AuBa2As (R-3m) / hybrid DFT (HSE06) / calculated min. direct gap: 1.114 eV
GaInSc2N4 (P4mm) / GW (G₀W₀@r2SCAN) / calculated min. direct gap: 1.700 eV
CuPN2 (I-42d) / HSE12s / calculated min. direct gap: 4.031 eV
CuYSrSe3 (Cmcm) / HLE16 / calculated min. direct gap: 2.094 eV
Ta2Sr2O7 (Cmcm), at 5 GPa / RS-DDH / calculated min. direct gap: 5.127 eV; vs lab value: Ta2Sr2O7 (Cmcm) at ambient pressure: band gap 4.6 eV (powder)
InAlS2 (C2/c) / HISS / calculated min. direct gap: 1.211 eV
GaTlCs2Cl6 (Fm-3m) / GW (G₀W₀@r2SCAN) / calculated min. direct gap: 5.423 eV
ZrO2 (P4_2/nmc), -1% strain applied along the [001] axis / hybrid DFT (HSE06) / calculated min. direct gap: 5.773 eV; vs lab value: ZrO2 (tetragonal, P42/nmc): smallest direct gap 5.87 eV (film, nanostructure, 5 nm layers in Al2O3 nanolaminate, Al2O3 absorption subtracted, optical transmission and reflection)
RbLiWO4 (I-4) / vdW-DF3-opt2 / calculated min. direct gap: 4.823 eV
In4GaAs5 (Cm) / HISS / calculated min. direct gap: 0.899 eV / hole effective mass (harmonic mean over directions): 0.126 m₀; vs lab value: In0.8Ga0.2As (alloy, zinc blende, F-43m): band gap 0.51 eV (film, 300 K, photoluminescence)
Br2ICl (C2/m) / HSE06+D3 / calculated min. direct gap: 2.290 eV
LiZrPdAl (F-43m) / hybrid DFT (HSE06) / calculated min. direct gap: 1.448 eV
BiAlNaH (P6_3mc) / vdW-DF-cx / calculated min. direct gap: 0.867 eV
MgHg2Zn4O7 (R3m) / HSE03 / calculated min. direct gap: 0.449 eV
PtLi2O3 (C2/m), +1.5% strain applied along the [100] axis / hybrid DFT (HSE06) / calculated min. direct gap: 3.812 eV; vs lab value: unstrained PtLi2O3 (C2/m): band gap 2.3 eV (UV-visible reflectance)
ZrZnK2S4 (P2/m) / hybrid DFT (HSE06) / calculated min. direct gap: 1.781 eV
Ge5Si3 (Pm), +1.2% biaxial strain in the (001) plane / WC / calculated min. direct gap: 0.203 eV
tetragonal PtS, -1% strain applied along the [100] axis / TASK / calculated min. direct gap: 0.941 eV; vs lab value: PtS (tetragonal, B17, P42/mmc): band gap 0.64 eV (polycrystal, thermal gap, p-type)
GeTeH2 (Cm) / DD-RSH-CAM / calculated min. direct gap: 3.005 eV
HgPbF6 (R-3) / DFT (r2SCAN) / calculated min. direct gap: 1.901 eV
In2CdGeSbAs3 (Cm), -0.75% strain applied along the [010] axis / DFT (r2SCAN) (remark: doubtful: the gap is so narrow that the bands may be crossed or inverted) / calculated min. direct gap: 0.051 eV
InAl2As2Bi (P3m1), in the InAl2As2Sb lattice / QSGW / calculated min. direct gap: 0.893 eV
GeSi3 (P2/m) / hybrid DFT (HSE06) / calculated min. direct gap: 1.200 eV
Cd3MgSSe3 (R3m), biaxially strained by +1% in the (0001) plane / DD-RSH-CAM / calculated min. direct gap: 2.336 eV
MgO / WC / calculated min. direct gap: 4.681 eV; vs lab value: band gap 7.8 eV (magnesia)
SnPbNa2Cl6 (R3) / PBEsol+D3 / calculated min. direct gap: 3.510 eV
AgAlTe2 (I-42d) / DFT (LDA) / calculated min. direct gap: 0.938 eV; vs lab value: band gap 2.27 eV
Ga4AlSb5 (Imm2) / B3PW91 / calculated min. direct gap: 1.113 eV; vs lab value: Al0.2Ga0.8Sb (alloy, F-43m): band gap 0.94 eV (300 K, cast ingot, p-type 8.6e17 to 2.8e18 cm-3, optical)
TiSi2C3 (P3m1) / hybrid DFT (HSE06) / calculated min. direct gap: 2.062 eV
CdZn2HgSSe3 (Cm), biaxially strained by +0.75% in the (001) plane / hybrid DFT (HSE06) / calculated min. direct gap: 1.313 eV / strain energy Es: 0.688 meV per atom / mean in-plane stress σ∥ (positive = tensile): 0.580 GPa
LaBN2 (R-3m) / hybrid DFT (HSE06) / calculated min. direct gap: 4.232 eV
AlGaN2 (P-4m2), biaxially strained by -0.8% in the (001) plane / hybrid DFT (HSE06) / calculated min. direct gap: 4.140 eV / strain energy Es: 1.264 meV per atom / mean in-plane stress σ∥ (positive = tensile): -2.350 GPa